Calculations on Cs2BaZrS4 (P-3m1, no. 164) with DFT (PBE) yield a formation energy of -1.30 eV atom⁻¹.

With r2SCAN meta-GGA, we obtain for CaIn2Si2 (P4mm, no. 99) (-1% biaxial strain in the (001) plane) an ε⊥ (normal to the (001) plane) of 0.612 %.

With DFT (PBE), we obtain for Ga2Al3BAs6 (P3m1, no. 156) (+2.25% shear strain between [11-20] and [1-100]) an average nearest-neighbor distance ⟨dNN⟩ of 2.381 Å, a shortest Al–neighbor distance in the first coordination shell of 2.441 Å and a distance from Al to its farthest first-shell neighbor of 2.503 Å.

Calculations on MoReS3Se (P-6m2, no. 187) with PBE+D3(BJ) yield a mean atomic volume of 17.5 Å^3/atom.

Calculations on Ga2AlAs3 (P3m1, no. 156) (on the lattice of Ga2AlP3) with DFT (PBE) yield a theoretical band gap of 1.18 eV.

With DFT (PBE), we obtain for SnPbGe2 (P-4m2, no. 115) a lattice parameter along the a axis of 4.474 Å, a cell length c of 6.333 Å, a mass density of 6.171 g cm⁻³, an average nearest-neighbor distance ⟨dNN⟩ of 2.726 Å, a shortest Sn–neighbor distance in the first coordination shell of 2.711 Å and a distance from Sn to its farthest first-shell neighbor of 2.711 Å.

With DFT (PBE), we obtain for Pb2Zr2N3Br3 (Pmmm, no. 47) (on the lattice of Pb2Zr2N3Cl3) an average nearest-neighbor distance ⟨dNN⟩ of 2.462 Å and an average distance from the Br site to the atoms in its nearest-neighbour shell of 3.005 Å.

With DFT (PBEsol), we obtain for a sheet of Al4TeSe2S an average electron effective mass of 0.45 m_e.

Calculations on BeZnSeTe (Pmm2, no. 25) (+2.4% biaxial strain in the (100) plane) with PBE+D3(BJ) (remark: without LO-TO splitting) yield a highest optical phonon frequency at Γ of 412 cm-1.

With PET-OMat-S (machine-learned potential), we obtain for CdMnZnSe3 (Imm2, no. 44) (remark: not the ground state; without LO-TO splitting) a highest optical phonon frequency at Γ of 214 cm-1.

With DFT (PBE), we obtain for Zn2HfSnO6 (R3, no. 146) (+1.5% shear strain between [0001] and [11-20]) an average electron effective mass of 0.28 m_e.

Calculations on Ni2AgSn (Fm-3m, no. 225) (-3% uniaxial strain along [111]) with DFT-LDA yield a mean atomic volume of 13.6 Å^3/atom.

Calculations on W2MoO9 (Cmmm, no. 65) with vdW-DF-cx yield a polycrystalline shear modulus in the Voigt-Reuss-Hill approximation of 112.0 GPa and a Young's modulus E in the Hill approximation of 277.2 GPa.

Calculations on Zn3As2 (Pn-3m, no. 224) with DFT (PBEsol) yield a mean atomic volume of 19.9 Å^3/atom. In the lab, it shows a volume of 19.61 Å³/atom (diffraction).

With MACE-MPA-0 (machine-learned potential), we obtain for ordered Ba0.75Sr0.25O (Pm-3m, no. 221) (+3% uniaxial strain along [001]) a mean atomic volume of 21.2 Å^3/atom.

Calculations on Ag4In2SnSb (Pmm2, no. 25) with DFT (PBE) yield a DOS within ~0.2 eV of EF of 0.386 states/eV per atom.